{"formula": "HfTa2Nb2N5", "sg": "I4mm, tetragonal", "xc": "PBE", "remark": "doubtful: it includes the strain energy of another functional's geometry", "energy of formation [eV per atom]": -1.18}
{"formula": "TiMoCo6", "sg": "P-6m2", "xc": "MACE-MPA-0 (machine-learned potential)", "energy of formation [eV per atom]": -0.14}
{"formula": "WTiSi2", "sg": "P-6m2, hexagonal", "xc": "SCAN", "energy of formation [eV per atom]": -0.23}
{"formula": "zincblende CdS", "xc": "PBE", "energy of formation [eV per atom]": -0.63, "experiment": "formation enthalpy -148 kJ/mol (give or take 0.022, at 298 K, by oxide melt solution calorimetry)"}
{"formula": "IrCuAl6", "sg": "P-6m2", "xc": "optB88-vdW", "energy of formation [eV per atom]": -0.29}
{"formula": "In2SbF", "sg": "P-6m2, hexagonal", "xc": "LDA", "energy of formation [eV per atom]": -0.71}
{"formula": "SrMn2Sb2O7", "sg": "R32", "xc": "PBE+U", "energy of formation [eV per atom]": -2.01}
{"formula": "Ba2HfZrO6", "sg": "P4/mmm, tetragonal", "xc": "r2SCAN", "remark": "doubtful: it includes the strain energy of another functional's geometry", "energy of formation [eV per atom]": -3.70}
{"formula": "La2Ag4SnGa", "sg": "R-3m, rhombohedral", "xc": "PET-MAD-S 1.6 (machine-learned potential)", "energy of formation [eV per atom]": -0.35}
{"formula": "Mn2P", "sg": "P-62m, hexagonal", "xc": "optB86b-vdW", "remark": "doubtful: it includes the strain energy of another functional's geometry", "energy of formation [eV per atom]": -0.52}
{"formula": "HfTiVN3", "sg": "P-3m1, trigonal", "case": "ordered, space group P-3m1, 33% unlike pairs", "xc": "PBE", "remark": "doubtful: it includes the strain energy of another functional's geometry", "energy of formation [eV per atom]": -1.56}
{"formula": "LaCo2As4", "sg": "Fddd, orthorhombic", "xc": "PBE", "energy of formation [eV per atom]": -0.44}
{"formula": "AlBAs2", "sg": "P-3m1, trigonal", "xc": "r2SCAN", "remark": "doubtful: it includes the strain energy of another functional's geometry", "energy of formation [eV per atom]": 0.15}
{"formula": "WSSe", "sg": "R3m, rhombohedral", "xc": "PBE+D3(BJ)", "energy of formation [eV per atom]": -0.76}
{"formula": "CsAg2SbTe4", "sg": "I-42m, tetragonal", "xc": "PBEsol", "energy of formation [eV per atom]": -0.15}
{"formula": "Ta3NbN4O4", "sg": "Cm, monoclinic", "xc": "PBE", "remark": "doubtful: it includes the strain energy of another functional's geometry", "energy of formation [eV per atom]": -1.87}
{"formula": "Al2Se2Te", "sg": "R3m, rhombohedral", "xc": "SevenNet-l3i5 (machine-learned potential)", "remark": "doubtful: it includes the strain energy of another functional's geometry", "energy of formation [eV per atom]": -0.65}
{"formula": "TiIrO4", "sg": "Cmmm, orthorhombic", "xc": "r2SCAN", "remark": "doubtful: it includes the strain energy of another functional's geometry", "energy of formation [eV per atom]": -2.07}
{"formula": "CaZrCd4Sb4", "sg": "P2/m, monoclinic", "xc": "PBE", "remark": "doubtful: it includes the strain energy of another functional's geometry", "energy of formation [eV per atom]": -0.22}
{"formula": "Pb2SeTe", "sg": "R-3m", "xc": "MACE-MPA-0 (machine-learned potential)", "energy of formation [eV per atom]": -0.50}
{"formula": "Ru3Sb", "sg": "Pmmn, orthorhombic", "xc": "PBE", "remark": "doubtful: it includes the strain energy of another functional's geometry", "energy of formation [eV per atom]": 0.20}
{"formula": "Mg3Cd3Zn2S8", "sg": "C2/m, monoclinic", "xc": "PET-OMat-S (machine-learned potential)", "energy of formation [eV per atom]": -0.83}
{"formula": "CdGePAs", "sg": "R3m, rhombohedral", "xc": "LDA", "remark": "doubtful: it includes the strain energy of another functional's geometry", "energy of formation [eV per atom]": 0.11}
{"formula": "HfTa2C3", "sg": "C2/m", "xc": "PBEsol", "remark": "doubtful: it includes the strain energy of another functional's geometry", "energy of formation [eV per atom]": -0.87}
{"formula": "Ge2BiSb3Te8", "sg": "C222", "xc": "PET-MAD-S 1.6 (machine-learned potential)", "energy of formation [eV per atom]": 0.00}
{"formula": "Au2AgSn2", "sg": "I41/amd", "xc": "SevenNet-0 (machine-learned potential)", "energy of formation [eV per atom]": -0.06}
{"formula": "RuCo2Ni3Si3", "sg": "Amm2, orthorhombic", "xc": "PBE", "remark": "doubtful: it includes the strain energy of another functional's geometry", "energy of formation [eV per atom]": -0.42}
{"formula": "LiAgCl2", "sg": "R-3m", "xc": "PBE", "energy of formation [eV per atom]": -1.13}
{"formula": "RuNiGe4", "sg": "R-3m, rhombohedral", "xc": "r2SCAN", "energy of formation [eV per atom]": -0.07}
{"formula": "W3GeV5", "sg": "Fmm2, orthorhombic", "xc": "r2SCAN", "remark": "doubtful: it includes the strain energy of another functional's geometry", "energy of formation [eV per atom]": -0.05}
{"formula": "HfSiC2", "sg": "P63mc", "xc": "SevenNet-l3i5+D3(BJ) (machine-learned potential)", "energy of formation [eV per atom]": -0.03}
{"formula": "SrPbSn2O6", "sg": "I-42m", "xc": "RPBE", "remark": "doubtful: it includes the strain energy of another functional's geometry", "energy of formation [eV per atom]": -1.59}